Simulation summary

According to DFT-PBEsol, ordered Sn1.25Ge0.25Si1.5N4 in P1 has an electron effective mass of 0.34 m_0.
According to SevenNet-0 (machine-learned potential), ordered Sn0.125Ge0.625Si0.25 in I-4 has a V/N of 24 A^3/atom.
According to DFT-PBEsol, the Na_Sn× defect in Br6MnNa2Sn in R3 (relative to the pure elements, supercell of 40 atoms) has a formation energy E_f of -1.3 eV.
At the DFT-PBEsol level, CoFeNi3Pt2 in P2/m shows an E_form of 0.0 eV per atom.
At the DFT-HSE06 level, the V_Ca× defect (4-fold site) in Ca5F2N4Ta in Amm2 (36 atoms/cell) (remark: doubtful: a missing or small moment may come from starting with too little spin, or none) shows a density of electronic states g(E) within roughly 0.4 eV on either side of the Fermi level of 0.074 states/eV per atom.
According to DFT-PBEsol, N2SSeSr5 in Cm has an E_form of -1.2 eV per atom.
According to DFT-PBEsol, BaCa2OSb2Sr in I4mm has a bulk modulus B of 45 GPa.
At the DFT-r2SCAN level, Ag substituting for Mg (next to 1 S and 3 Se) in Mg2Cd3S2Se3 in Cm (1 in 6) shows a calculated largest spacing between adjacent energy levels near the Fermi level of 1.583 eV and a calculated gap between the highest occupied and lowest unoccupied levels of 0.000 eV.
At the BLYP+U level, the Cr_P× defect in CrF2O8P2V in P-1 (28 atoms/cell) shows a M_tot per cell of 7.001 μ_B and a maximum local spin moment of 2.814 μ_B.
At the DFT-PBEsol level, the V_In× defect in ordered In0.25Ga0.5Al0.25As in I-4 (relative to the pure elements, supercell of 40 atoms) shows a formation energy E_f of 3.4 eV.
At the r2SCAN+rVV10+SOC level, the Si_In defect (site 2 of 4) in AlGaIn4Sb6 in C2 (1 in every 12 substituted) shows a density of electronic states g(E) within roughly 0.4 eV on either side of the Fermi level of 0.386 states/eV per atom.
At the DFT-PBEsol level, the V_Cs× defect in AtCs4O5 in I4 (30 atoms/cell) (remark: doubtful: the average over energy may be far from the value at the Fermi level itself, and can even change the other way) shows a density of electronic states g(E) within roughly 0.4 eV on either side of the Fermi level of 0.279 states/eV per atom.
At the r2SCAN+D3(BJ) level, Sr2ScRuO6 in C2/m (remark: not the ground state) shows a maximum local spin moment of 1.765 μ_B. When Sr2ScRuO6 (P21/c) is measured, the ordered moment is 1.97 μB (for Ru, 3 K, neutron powder diffraction).
At the DFT-r2SCAN level, Ge substituting for As (site 1 of 2) in Sc6P2As3Sb in P-1 (1 in 9) shows a lattice parameter along the a axis of 3.877 Å, a b lattice parameter of 7.799 Å, a length of lattice vector c of 8.680 Å, an average distance from the dopant site to its 6 nearest neighbors of 2.708 Å and a relative change in volume per atom of 0.129 %.
At the r2SCAN+SOC level, the B_i× defect in BaCa3Pd in Pm-3m (relative to the pure elements, supercell of 40 atoms) (remark: doubtful: it includes the strain energy of another functional's geometry) shows a formation energy E_f of 1.5 eV.
According to rigid-ion Morse (force field), the dilithium oxide (001) surface in P4_2/mnm (13.8 Å thick) has a surface energy γ of 1.0 J/m².